| crystal | space group | system | measured | functional | remark | result |
|---|---|---|---|---|---|---|
| InMoIr2 | P4/mmm | - | - | LDA | - | mean density of states in a window of roughly ±0.2 eV centred on EF 0.494 states/eV per atom; Fermi velocity averaged over the Fermi surface 6.228 10⁵ m/s |
| MnFeCo3Ni3 | C2/m | with the lattice vectors of MnFePd3Ni3 | - | PBEsol | - | mean density of states in a window of roughly ±0.2 eV centred on EF 1.077 states/eV per atom; spin polarization near the Fermi level -60.63 %; Hill shear modulus 56.96 GPa; E_VRH 141.6 GPa; largest atomic spin magnetic moment 3.274 μ_B; isotropic Poisson ratio (VRH) 0.243 |
| ZrCo6Ge4Si2 | P-6m2 | - | - | PBEsol | - | E_f -0.51 eV/atom |
| HfZrAsP | P-6m2 | - | - | TM | - | E_f -1.35 eV/atom |
| C2N4O4Te3 | C2/c | under uniaxial strain of -1.2% in the [010] direction | - | HSE06+D3 | - | longest O–neighbour distance in the first coordination sphere 1.242 Å; avg. transverse strain εT 0.168 % |
| AuSbS2 | Pnma | 3 GPa | - | evGW@r2SCAN | - | calculated min. direct gap 1.365 eV; median ħω of optical transitions 3.712 eV |
| InLiO2 | P6_3/mmc | - | - | LDA | doubtful | harmonic average of the effective mass of holes over crystal directions 1.710 mₑ |
| MoReS2Te2 | Cm | - | - | r2SCAN+D3(BJ) | - | shortest center-to-vertex distance in the Mo coordination polyhedron 2.412 Å; longest Mo–neighbour distance in the first coordination sphere 2.747 Å |
| Al2Cu | P-3m1 | - | Al2Cu (I4/mcm): volume = 14.96 Å³/atom (diffraction) | r2SCAN | - | cell volume per atom 14.3 Å^3/atom |
| Cs2NbO3F | I4mm | - | - | HSE06 | doubtful | average electron effective mass 0.46 mₑ |
| HfScIr2 | Fm-3m | - | - | LDA | - | mean density of states in a window of roughly ±0.4 eV centred on EF 0.705 states/eV per atom |
| KScSeTe | R3m | - | - | vdW-DF3-opt2 | - | calculated min. direct gap 1.423 eV |